Computed values

O6ReScSr2 (space group #225), biaxial ε_∥ = +0.75%, (001) plane by optB86b-vdW (remark: doubtful) → spin polarisation in the vicinity of the Fermi level 25.84 %, maximum local spin moment 0.545 Bohr magnetons
Ag2BaNbSb4 (space group #99), fixed BaZrAg2Sb4 cell by DFT-LDA → average DOS within approximately ±0.2 eV of the Fermi level 0.393 states/eV per atom
SeSn3Te2 (space group #164), biaxial ε_∥ = -2.25%, (0001) plane by GGA-PBE → calculated bandgap 0.00 eV
AlBi2O6Sc (space group #123) by GGA-PBE → ΔE_f -2.01 eV per atom
CoPdPt (space group #156) by r²SCAN → average DOS within approximately ±0.2 eV of the Fermi level 0.920 states/eV per atom, mean Fermi velocity ⟨v_F⟩ 4.071 10⁵ m/s, spin polarisation in the vicinity of the Fermi level -65.52 %, maximum local spin moment 2.191 Bohr magnetons
Ba2NbO6Zr (space group #123) by SevenNet-0 (machine-learned potential) → min. optical phonon freq. at Γ (imag. as negative) 72.65 1/cm
RbLi6BiO6 (space group R-3m), on the lattice of KLi6BiO6 by revPBE+D3(BJ) → CBM effective mass 0.49 mₑ
TaNbSb2 (space group Imm2) by PET-OMat-S (machine-learned potential) (remark: without LO-TO splitting) → top zone-centre optical mode 235 1/cm
BaHf3LaLiO9 (space group #156) by MACE-MPA-0 (machine-learned potential) → min. optical phonon freq. at Γ (imag. as negative) -157.2 1/cm
Ge4SSe3 (space group #6), -2.25% strain along [010], no Poisson relaxation by HSE06@PBE (remark: doubtful: the step to a band edge, which was taken from another method's bands, may not hold here) → calculated bandgap 0.94 eV; vs expt.: GeS0.25Se0.75 (alloy, Pnma): band gap = 1.27 eV (nanostructure, diffuse reflectance)
Ga4SSeTe2 (space group #156) by PET-OMAD-S+D3(BJ) (machine-learned potential) → elastic tensor component C44 15.11 GPa, Poisson's ratio (Voigt–Reuss–Hill average) 0.253
paraelectric hexagonal yttrium manganate (space group #194), biaxial ε_∥ = -1%, (10-10) plane by GGA-PBE → c-axis length 11.22 Å, density ρ 5.043 g/cm³, average nearest-neighbor distance 1.987 Å, minimum first-shell distance around Mn 1.873 Å, largest Mn–ligand distance in the first coordination shell 2.105 Å, relative change in the (10-10) interplanar spacing 1.124 %; vs expt.: unstrained YMnO3 (hexagonal, P63cm): density = 5.14 g/cm³ (single crystal)
Al2GaInSb4 (space group #115), uniaxially strained by +2% along [110] by HSE06@PBE → calculated bandgap 0.81 eV
TiSi3O8 (space group R3m), +1.12% shear strain between [0001] and [1-100] by GGA-PBE → harmonic mean of the directional hole effective masses 1.453 mₑ
KLaO6Zr2 (space group #123) by optB88-vdW → CBM effective mass 0.60 mₑ
K5CuSe3 (space group P-62m) by SevenNet-l3i5 (machine-learned potential) (remark: without LO-TO splitting) → top zone-centre optical mode 179 1/cm
Cu3Au-type Cu3Pd, biaxial ε_∥ = -1%, (111) plane by r2SCAN+SOC → average DOS within approximately ±0.2 eV of the Fermi level 0.346 states/eV per atom, mean Fermi velocity ⟨v_F⟩ 6.838 10⁵ m/s, strain energy 2.484 meV atom⁻¹, average in-plane stress (σ_xx + σ_yy)/2 (tensile > 0) -3.187 GPa
O5TiW (space group #26) by LAK (remark: doubtful: it includes the strain energy of another functional's geometry) → ΔE_f -2.66 eV per atom
TlBiSe2 (thallium bismuth diselenide) (space group #166), biaxial ε_∥ = -1.2%, (0001) plane by GGA-PBEsol → lattice parameter along the a axis 4.190 Å, c-axis length 22.48 Å, density ρ 8.327 g/cm³, average nearest-neighbor distance 3.002 Å, minimum first-shell distance around Tl 3.188 Å, largest Tl–ligand distance in the first coordination shell 3.188 Å; vs expt.: unstrained TlBiSe2 (rhombohedral, R-3m): a = 4.24, c = 22.33 Å (hexagonal axes)
Al2Co2CuPt (space group #115) by SCAN → average DOS within approximately ±0.2 eV of the Fermi level 0.540 states/eV per atom, spin polarisation in the vicinity of the Fermi level -41.15 %, maximum local spin moment 1.976 Bohr magnetons
CsH2Rb (space group #123) by PET-OMat-S (machine-learned potential) → elastic tensor component C44 2.05 GPa, Poisson's ratio (Voigt–Reuss–Hill average) 0.259, speed of sound (longitudinal, polycrystalline) 2.506 km/s, shear sound speed (polycrystalline) 1.429 km/s, θ_D^el 158.9 K
LiFeP2O7 (lithium iron(III) diphosphate) (space group #4) by GGA-PBE (remark: not the ground state) → magnetic moment per atom 0.45 μB/atom
Co6FeMn (space group #123), uniaxially strained by -2.4% along [110] by r²SCAN → magnetic moment per atom 1.92 μB/atom
Al3B4N6P (space group #44), biaxial ε_∥ = +2%, (100) plane by GGA-PBE → atomic volume 8.9 Å³/atom